Calculations on cubic AlSb with PET-OMat-S (machine-learned potential) yield a mean atomic volume of 30 Å³ per atom. Experimentally, it has a volume of 28.86 Å³/atom (diffraction).
With MACE-MPA-0 (machine-learned potential), we obtain for cubic K<sub>6</sub>OTe<sub>2</sub> (space group Fm-3m, #225) a mean atomic volume of 36 Å³ per atom.
Calculations on monoclinic AlBiBrS<sub>4</sub>Sb (space group Cm, #8) (-1.6% biaxial strain in the (001) plane) with DFT (LDA) yield a mean atomic volume of 22 Å³ per atom.
With DFT-PBEsol, we obtain for orthorhombic Ge<sub>2</sub>N<sub>2</sub>O (space group Cmc2<sub>1</sub>, #36) (-2% uniaxial strain along [010]) a mean atomic volume of 14 Å³ per atom. Experimentally, unstrained Ge2N2O (Cmc21) has a volume of 13.68 Å³/atom (diffraction).
With PET-OMat-S (machine-learned potential), we obtain for tetragonal BCRhY (space group P4/nmm, #129) a mean atomic volume of 13 Å³ per atom.
Calculations on hexagonal GeSi (space group P-6m2, #187) with Tersoff (force field) yield a mean atomic volume of 21 Å³ per atom.
Calculations on tetragonal Ge<sub>7</sub>Sn (space group I-42m, #121) with GFN1-xTB (tight binding) yield a mean atomic volume of 19 Å³ per atom.
Calculations on hexagonal BrHIY (space group P6<sub>3</sub>mc, #186) (at 1 GPa) with SCAN+rVV10 yield a mean atomic volume of 24 Å³ per atom.
With SevenNet-l3i5 (machine-learned potential), we obtain for TiNbN2 (space group I41/amd) a mean atomic volume of 10 Å³ per atom.
With HISS, we obtain for Ba2BiSbO6 (space group R-3) a mean atomic volume of 15 Å³ per atom. As measured, it has a volume of 15.66 Å³/atom (diffraction).
With DFT (LDA), we obtain for tetragonal BaFe<sub>2</sub>P<sub>2</sub> (space group I4/mmm, #139) a mean atomic volume of 17 Å³ per atom. Measurements on it find a volume of 18.35 Å³/atom (diffraction).
With SevenNet-l3i5 (machine-learned potential), we obtain for tetragonal FeMn<sub>3</sub>Ni<sub>2</sub> (space group P4/mmm, #123) (remark: doubtful: it relaxed to a cell whose proportions differ from the given one's by over 8%) a mean atomic volume of 12 Å³ per atom.
Calculations on SiTeH2 (space group Cm) with SCAN+rVV10 (remark: doubtful: it relaxed to a cell whose proportions differ from the given one's by over 8%) yield a mean atomic volume of 24 Å³ per atom.
With HSE12, we obtain for orthorhombic OSc<sub>2</sub> (space group Fddd, #70) a mean atomic volume of 15 Å³ per atom.
Calculations on hexagonal In<sub>3</sub>Ru<sub>2</sub>Ti<sub>3</sub> (space group P-62m, #189) with DFT-r2SCAN yield a mean atomic volume of 18 Å³ per atom.
With DFT-PBEsol, we obtain for BaMg4Ge3 (space group P4/mmm) a mean atomic volume of 23 Å³ per atom.
With EAM (force field), we obtain for D03 AlCu<sub>3</sub> (+1.5% uniaxial strain along [111]) a mean atomic volume of 11 Å³ per atom.
With DFT-r2SCAN, we obtain for rhombohedral Al<sub>3</sub>GaIn<sub>3</sub>Sb<sub>7</sub> (space group R3m, #160) a mean atomic volume of 32 Å³ per atom.
Calculations on rhombohedral AgLiNbO<sub>6</sub>Ta (space group R3, #146) with DFT-HSE06 yield a mean atomic volume of 12 Å³ per atom.
Calculations on tetragonal AgTi<sub>2</sub>Zr<sub>3</sub> (space group P4/mmm, #123) with HISS yield a mean atomic volume of 20 Å³ per atom.
With DFT-r2SCAN, we obtain for monoclinic BaGe<sub>2</sub>O<sub>5</sub> (space group C2/c, #15) a mean atomic volume of 13 Å³ per atom.
Calculations on FeAl (space group Imma) (+2% biaxial strain in the (001) plane) with DFT-HSE06 (remark: doubtful: it relaxed to a cell whose proportions differ from the given one's by over 8%) yield a mean atomic volume of 14 Å³ per atom. In experiments on unstrained FeAl (Pm-3m), the volume is 12.32 Å³/atom (diffraction).
Calculations on NbW3 (space group P42/mmc) with DFT-r2SCAN yield a mean atomic volume of 17 Å³ per atom.
Calculations on monoclinic Cl<sub>4</sub>LiY (space group C2/m, #12) (-1% uniaxial strain along [010]) with rVV10 yield a mean atomic volume of 25 Å³ per atom.
Calculations on tetragonal Nb<sub>3</sub>Ta<sub>4</sub>W (space group P4/mmm, #123) with vdW-DF3-opt2 yield a mean atomic volume of 17 Å³ per atom.
Calculations on Zn4SSe3 (space group P3m1) (-1% biaxial strain in the (0001) plane) with DFT-PBEsol yield a mean atomic volume of 21 Å³ per atom.
Calculations on monoclinic Au<sub>2</sub>Ba<sub>4</sub>OS<sub>7</sub>Sr (space group Cm, #8) with DFT-PBEsol yield a mean atomic volume of 25 Å³ per atom.
Calculations on PtPdSi4 (space group P4/mmm) (at 5 GPa) with HISS yield a mean atomic volume of 15 Å³ per atom.
With MS-PBEl, we obtain for trigonal CoInNi<sub>2</sub>Sb (space group P3m1, #156) a mean atomic volume of 15 Å³ per atom.
Calculations on rhombohedral Ga<sub>3</sub>MoSc<sub>2</sub> (space group R-3m, #166) with DFT-HSE06 yield a mean atomic volume of 18 Å³ per atom.
Calculations on L12 NbRu3 (space group Pm-3m) (-1% uniaxial strain along [001]) with PET-OMAD-S (machine-learned potential) yield a mean atomic volume of 14 Å³ per atom.
Calculations on monoclinic Ba<sub>2</sub>BiLaO<sub>6</sub> (space group C2/m, #12) (-4.5% uniaxial strain along [010]) with DFT-HSE06 yield a mean atomic volume of 17 Å³ per atom.